Calculated properties

HSE predicts that KReO4 (No. 88) has a volume of 17.8 A^3/atom. Experiment gives it a volume of 16.92 Å³/atom (diffraction).